We ran PET-OMat-S (machine-learned potential) on Al3CuNiPt (P4mm) and found that its bulk modulus K is 148 GPa. We ran DFT-PBEsol on Zn2Hg3CdS6 (P3m1) and found that its bulk modulus K is 64 GPa. We ran PET-OMat-S (machine-learned potential) on AlTiIn2Sb2P2 (P1) and found that its bulk modulus K is 51 GPa. We ran hybrid DFT (HSE06) on Sn2TiSr2BaO9 (P3m1) and found that its bulk modulus K is 173 GPa. When AlLaF6 (R-3) is calculated with DFT-PBEsol, the bulk modulus K is 7 GPa. When TiPtAuAg (I-4m2) is calculated with PET-MAD-S 1.6 (machine-learned potential), the bulk modulus K is 158 GPa. When ZnHg3SeTe3 (R3m) is calculated with PET-OMAD-S (machine-learned potential), the bulk modulus K is 45 GPa. We ran DFT-PBEsol on Ga5RuLa (P4/mmm) and found that its bulk modulus K is 92 GPa. When InGaTe5 (Cmc21) is calculated with PET-MAD-S 1.6+D3(BJ) (machine-learned potential), the bulk modulus K is 19 GPa. When Ti3Ru2CoAl3 (P-62m) is calculated with DFT-PBEsol, the bulk modulus K is 173 GPa. When PtRh2ScB (P4/mmm) is calculated with DFT-PBEsol, the bulk modulus K is 218 GPa. We ran DFT-PBEsol on BiAgSrBa (F-43m) and found that its bulk modulus K is 33 GPa. When Sc2CdSeTe3 (P1) is calculated with DFT (LDA), the bulk modulus K is 26 GPa. We ran WC on TiAuIn (F-43m) and found that its bulk modulus K is 120 GPa. We ran DFT-PBEsol on InGaAlN3 (P3m1) and found that its bulk modulus K is 168 GPa. We ran PET-OMAD-S (machine-learned potential) on Au2O3 (Fdd2) and found that its bulk modulus K is 95 GPa. We ran DFT-PBEsol on Zr3HfO8 (P1) and found that its bulk modulus K is 212 GPa. In the lab, CaSnO3 (Pnma) shows a bulk modulus of 162.6 GPa (single crystal, single-crystal X-ray diffraction under pressure). We ran DFT-PBEsol on post-perovskite calcium stannate and found that its bulk modulus K is 141 GPa. When Zn2Cd2SeTe3 (R3m) is calculated with PET-OMAD-S (machine-learned potential), the bulk modulus K is 46 GPa. When Nb2TiCN2 (P3m1) is calculated with hybrid DFT (HSE06), the bulk modulus K is 303 GPa. When Sr2N2Cl (C2/c) is calculated with hybrid DFT (HSE06), the bulk modulus K is 46 GPa. When Hf2TiRh3Ni2B (Amm2) is calculated with MACE-MPA-0 (machine-learned potential), the bulk modulus K is 183 GPa. When BaSrGe (F-43m) is calculated with vdW-DF2, the bulk modulus K is 22 GPa. When Sc2SbSe (P4/mmm) is calculated with DFT-PBEsol, the bulk modulus K is 79 GPa. When SnGaTi4 (P-6m2) is calculated with DFT-PBEsol, the bulk modulus K is 127 GPa. When Nb4V2Cu3Au (Amm2) is calculated with DFT-PBEsol (remark: doubtful: it relaxed to a cell whose proportions differ from the given one's by over 8%), the bulk modulus K is 188 GPa. We ran PET-MAD-S 1.6 (machine-learned potential) on InGa5PBi5 (P3m1) and found that its bulk modulus K is 43 GPa. When Ta2CO (P4/mmm) is calculated with MACE-MPA-0 (machine-learned potential), the bulk modulus K is 408 GPa. When Ga3BP3Bi (Amm2) is calculated with PET-OMat-S (machine-learned potential), the bulk modulus K is 69 GPa. We ran DFT-PBEsol on WAu4 (R-3m) and found that its bulk modulus K is 201 GPa. We ran DFT (LDA) on Na2MgHgF6 (R3) and found that its bulk modulus K is 69 GPa. We ran SevenNet-l3i5 (machine-learned potential) on Ni2LaPN (Cmcm) and found that its bulk modulus K is 152 GPa.